Calculated properties

At the PBEsol+DMFT level, HfNbSe2Te2 [P3m1] shows a maximum PM-phase persistent d-shell moment of 0.270 Bohr magnetons, a maximum equal-time d-shell moment of 1.765 Bohr magnetons and an effective mass enhancement of 1.170. According to r²SCAN, Ir3Se2Te4 [#12] (uniaxial [100] strain of +1.5%) has an average volume per atom of 22.7 Å³ per atom. At the DFT-LDA level, CS2 [#64] (pressure: 2 GPa) shows an electron band mass of 0.46 mₑ. At the r²SCAN level, MAX-phase InNZr2 ((0001) biaxial strain, ε = -1.6%) shows an average volume per atom of 17.1 Å³ per atom. According to GGA-PBEsol, YPd2P2 (yttrium palladium phosphide) [#129] has a N(E) within ~0.2 eV of EF of 0.281 states/eV per atom. According to HSE, Ti2ZrMoSe8 [C2/m] has a net magnetic moment μ of 0.18 Bohr magnetons per atom. At the PBEsol+D3(BJ) level, K3AlF6 (potassium aluminum fluoride) [#148] shows a formation energy from the elements of -3.36 eV atom⁻¹. In experiments on K3AlF6 (I41/a), the formation enthalpy is -3326.3 kJ/mol (298 K). At the GGA-PBEsol level, Au2Se2SiTe2Zn [#5] shows a ρ_calc of 7.245 g/cm3, a nearest-neighbor distance averaged over all atoms of 2.444 Å, an a of 13.43 Å, a length of lattice vector b of 5.919 Å, a cell length c of 5.675 Å and a conventional unit cell angle β of 113.8 °. According to r²SCAN, Ru3Rh4Co intermetallic [#38] has a N(E) within ~0.2 eV of EF of 1.157 states/eV per atom, a spin polarization around the Fermi energy of 4.07 % and a maximum spin magnetic moment on a single atom of 1.942 Bohr magnetons. At the PBEsol+DMFT level, Hf2VCr2N5 (hafnium vanadium chromium nitride) [#160] shows a maximum PM-phase persistent d-shell moment of 1.816 Bohr magnetons and a maximum equal-time d-shell moment of 2.377 Bohr magnetons. According to WC, In6Ga2N (indium gallium nitride) [#225] has a calculated Eg of 0.00 eV. According to GGA-PBEsol, Fe4Pt3Ni2 intermetallic [#12] has a N(E) within ~0.2 eV of EF of 0.778 states/eV per atom, a spin polarization around the Fermi energy of -45.54 % and a maximum spin magnetic moment on a single atom of 2.778 Bohr magnetons. At the SCC-DFTB+LJ (tight binding) level, C7H8O [#4] (remark: doubtful) shows a directional harmonic mean hole mass ⟨1/mh*⟩⁻¹ of 7.583 mₑ. At the PET-OMAD-S+D3(BJ) (machine-learned potential) level, ordered Al2Sn0.5Si0.5Te [#82] ((001) biaxial strain, ε = +2%) shows an energy relative to the unstrained structure of 4.731 meV/atom and an average of the two in-plane principal stresses (tension taken as positive) of 1.361 GPa. According to BLYP, LiZrIrSn [F-43m] has an electron band mass of 0.55 mₑ. At the DFT-LDA level, TlInSe [C2/m] (+1.5% biaxial strain in the (001) plane) shows an average volume per atom of 28.1 Å³ per atom. According to r2SCAN+D3(BJ), NbMoSe4 (niobium molybdenum selenide) [#164] (uniaxial [11-20] strain of -0.75%) has an a of 3.378 Å, a cell length c of 25.83 Å, a ρ_calc of 6.598 g/cm3, a nearest-neighbor distance averaged over all atoms of 2.557 Å, a shortest bond length from Mo to its first coordination sphere of 2.538 Å and a maximum first-shell bond length around molybdenum of 2.546 Å. At the WC level, ordered Sr0.5Ca0.5Pt3Ga2 [#191] (remark: doubtful: it includes the strain energy of another functional's geometry) shows a formation energy from the elements of -0.86 eV atom⁻¹. According to PBEsol+SOC, Pt2NiSn intermetallic [#123] has a N(E) within ~0.2 eV of EF of 0.427 states/eV per atom. According to PET-OMAD-S (machine-learned potential), LuWO4 (lutetium tungsten oxide) [#65] (remark: doubtful: it relaxed to a cell whose proportions differ from the given one's by over 8%) has an incompressibility of 169 GPa. At the HSE06+D3 level, C12H10Se2 [#14] shows an average volume per atom of 12.0 Å³ per atom. According to HSE, Zr4PtGa intermetallic [#97] (remark: doubtful: it includes the strain energy of another functional's geometry) has a formation energy from the elements of -0.66 eV atom⁻¹. At the GGA-PBEsol level, PuNi5 [P6/mmm] shows an average volume per atom of 12.9 Å³ per atom. Experimentally, PuNi5 (P6/mmm) has a volume of 13.62 Å³/atom (diffraction). At the CHGNet 0.3.0 (machine-learned potential) level, BaSc2FeO6 [R-3] (+0.75% shear strain between [0001] and [1-100]) shows an energy relative to the unstrained structure of 0.066 meV/atom and a shear component of the stress tensor of 0.189 GPa. At the HSE level, ScHfTaO6 (scandium hafnium tantalum oxide) [#163] ((0001) biaxial strain, ε = -2.25%) shows a relative change in the (0001) interplanar spacing of 2.575 %. According to LDA+U, H4MnO2F2 [C2/m] has a maximum spin magnetic moment on a single atom of 4.654 Bohr magnetons. At the GGA-PBEsol level, Fe2Te3 [R-3] (remark: doubtful: the average over energy may be far from the value at the Fermi level itself, and can even change the other way) shows a N(E) within ~0.2 eV of EF of 0.914 states/eV per atom. At the r²SCAN level, Hf4FeGa intermetallic [#124] shows an average volume per atom of 19.1 Å³ per atom. At the r²SCAN level, AsLu2Te [#194] shows a formation energy from the elements of -1.61 eV atom⁻¹. At the r²SCAN level, In5AlP6 [Pm] (+0.75% biaxial strain in the (010) plane) shows an average volume per atom of 25.0 Å³ per atom. At the HSE06+D3 level, CHN5O3 [#9] (uniaxial [001] strain of -0.8%) shows an average volume per atom of 11.3 Å³ per atom. Experiment gives unstrained CHN5O3 (Cc) a volume of 11.22 Å³/atom (173 K, diffraction). According to GGA-PBEsol, HgMg2Se2Te [#36] has an average volume per atom of 29.0 Å³ per atom.